DFT results

1. cubic cadmium selenide (space group F-43m): rev-vdW-DF2 shear modulus (Hill average) 13.74 GPa, Young's modulus (Hill average) 37.66 GPa, energy relative to the NiAs type structure -110.2 meV/atom, Poisson's ratio (Hill average) 0.370, longitudinal speed of sound in a polycrystal 3.494 km/s [experiment: CdSe (F-43m): Young's modulus = 53 GPa (film, on GaSb (211)B substrate, nanoindentation); CdSe (P63mc): shear modulus = 15.3 GPa, Poisson's ratio = 0.38 (polycrystal, 295 K, from pulse-echo speeds of sound), longitudinal speed of sound = 3.57 km/s (single crystal, low temperature, resonant Brillouin scattering)]
2. titanium iron rhodium germanide (TiFeRhGe) (space group F-43m), using the MnFeRhGe cell parameters: PBEsol largest spin moment on one atom 0.929 μB
3. Zr2Hf2C3N (space group R-3m): rev-vdW-DF2 density of states within about 0.2 eV of the Fermi level 0.156 states/eV per atom
4. titanium vanadium chromium nitride (TiVCr2N4) (space group Pm): PBEsol (remark: doubtful: it relaxed to a cell whose proportions differ from the given one's by over 8%) magnetic moment 0.35 μB/atom
5. Sc2RePt3Si4 (space group P-4m2): MS0 density of states within about 0.2 eV of the Fermi level 0.397 states/eV per atom
6. strontium hafnium sulfide (SrHfS3) (space group I4/mcm): HSE06 volume 23.3 Å³/atom
7. ReMoPSb3 (space group Cm): HSE06 density of states within about 0.2 eV of the Fermi level 0.367 states/eV per atom
8. lanthanum cobalt ruthenium germanide (La2Co3RuGe4) (space group P-4m2): PET-OMat-S (machine-learned potential) volume 17.8 Å³/atom
9. C12H10AgN12 (space group P-1): LDA density of states within about 0.4 eV of the Fermi level 0.080 states/eV per atom
10. Cu2NaAsSe4 (space group P-42m): AM05 density of states within about 0.2 eV of the Fermi level 0.357 states/eV per atom
11. ordered Hf0.2Zr0.8SeTe (space group P3m1), ε_[1-100] = +1.5%, uniaxial: HSE06 density of states within about 0.4 eV of the Fermi level 0.150 states/eV per atom
12. cesium gold hydride (Cs2AuH5) (space group I4mm), (001) biaxial strain, ε = -3%: HSE06 lattice constant a 6.126 Å, lattice constant c 9.726 Å, density 4.256 g/cm³, mean distance to the nearest neighbour 2.037 Å, shortest distance from Cs to its first shell of neighbours 3.088 Å, longest distance from Cs to its first shell of neighbours 3.340 Å